LaBiSc2O6 in P-3m1 was studied in SevenNet-0 (machine-learned potential), where its lowest zone-centre optic mode frequency (negative when imaginary) equals 47.60 cm-1.
cubic CsGeI3 in Pm-3m (on the lattice of RbGeI3) was studied in DFT (LDA), where its calculated direct band gap equals 0.221 eV. As measured, unstrained CsGeI3 (R3m) has a band gap of 1.6 eV.
Within DFT (LDA), AlGaInP₃ in C222₁, orthorhombic (remark: doubtful) is found to have a conduction-band effective mass of 0.45 m₀.
TiMg₂SiO₆ in R3, rhombohedral (uniaxially strained by +2.4% along [112̄0]) was studied in PET-OMat-S (machine-learned potential), where its V/N equals 9.7 Å³/atom.
Within DFT-PBEsol, Al₂PtTi in Pmc2₁, orthorhombic is found to have a length of lattice vector a of 4.483 Å, a b of 5.501 Å, a unit-cell parameter c of 4.891 Å, a density of 8.176 g/cm³ and an average distance from each atom to its closest neighbor of 2.662 Å.
Within PBE+D3(BJ), Ti₂CS₂ in I4/mmm, tetragonal is found to have a formation energy per atom of -0.78 eV per atom.
Within PET-OMAD-S (machine-learned potential), ZrBaPI in R3m, rhombohedral is found to have a V/N of 27.7 Å³/atom.
Within rigid-ion Morse (force field), SnTiSrBaO₆ in Pmmm, orthorhombic (P = 7.5 GPa) is found to have a lowest zone-centre optic mode frequency (negative when imaginary) of 113.9 cm-1.
Within DFT-PBE, ErAgOS in I-4m2 is found to have a formation energy per atom of -1.42 eV per atom.
Within DFT-PBE, ZrO2 in P42/nmc (+3.38% shear strain between [110] and [001]) (remark: doubtful) is found to have a harmonic average of the effective mass of holes over crystal directions of 1.510 m₀.
Within GLLB-SC, ordered Al₀.₂Sc₀.₈N in I4/m, tetragonal (ε = +1.5% along [001], all other strain components zero) is found to have a calculated energy band gap of 1.69 eV.
CuSn3O4 in P4mm (-1.6% biaxial strain in the (001) plane) was studied in r2SCAN+D3(BJ), where its length of lattice vector a equals 3.742 Å, its unit-cell parameter c equals 9.163 Å, its density equals 6.260 g/cm³, its average distance from each atom to its closest neighbor equals 2.097 Å, its smallest first-neighbour distance of tin equals 2.197 Å and its maximum first-shell Sn–neighbour separation r_max equals 2.214 Å.
Within DFT-r2SCAN, sodium magnesium fluoride (NaMgF₃) in Pnma, orthorhombic is found to have a lowest zone-centre optic mode frequency (negative when imaginary) of 99.95 cm-1, an average high-frequency dielectric constant of 1.902 and a long-wavelength refractive index n∞ averaged over polarisation directions of 1.379. When it is measured, the refractive index is 1.364 (neighborite, at 589 nm, mean index).
Within DFT-r2SCAN, rhombohedral Sn₂K₂O₃ in R3̄m, rhombohedral is found to have a V/N of 21.3 Å³/atom. When it is measured, the volume is 21.28 Å³/atom (diffraction).
C40 chromium disilicide (uniaxially strained by +2.4% along [0001]) was studied in PET-OMat-S+D3(BJ) (machine-learned potential), where its V/N equals 11.6 Å³/atom. In the lab, unstrained CrSi2 (P6422) shows a volume of 12.02 Å³/atom (diffraction).
Within DFT-PBEsol, ordered Hf₀.₅Zr₀.₅NbSe₄ in Pmm2, orthorhombic (P = 7.5 GPa) is found to have a density of electronic states g(E) within roughly 0.4 eV on either side of the Fermi level of 0.419 states/eV per atom.
Within mBJ, Sn3SiO8 in R-3 (+0.8% biaxial strain in the (0001) plane) is found to have a conduction-band effective mass of 0.24 m₀.
Within SCAN, GaTlSeTe in P4mm, tetragonal is found to have a calculated energy band gap of 0.00 eV.
Within DFT-PBE, ordered PbTi₀.₅Zr₀.₅O₃ in P4/mmm, tetragonal is found to have a calculated direct band gap of 2.265 eV.
In₃Cu₂Pd in R3m, rhombohedral (P = 4 GPa) was studied in DFT-PBE, where its density of electronic states g(E) within roughly 0.2 eV on either side of the Fermi level equals 0.369 states/eV per atom.
Within DFT-PBEsol, a freestanding sheet of GST124 (GeSb₂Te₄) (remark: doubtful) is found to have an ionization potential of 5.05 eV.
Within PW91, LuCeB₆C₆ in R3m, rhombohedral (remark: doubtful: it includes the strain energy of another functional's geometry) is found to have a formation energy per atom of -0.10 eV per atom.
Os₂RbO₆ in Fd3̄m, cubic (+3% (001) biaxial strain, out-of-plane dimension fixed) was studied in DFT-PBEsol, where its calculated energy band gap equals 0.00 eV. As measured, unstrained Os2RbO6 (Fd-3m) has a band gap of 0 eV (a metal, no gap).
Within MACE-MPA-0 (machine-learned potential), SnCSi₂O₈ in Immm, orthorhombic is found to have a V/N of 9.2 Å³/atom.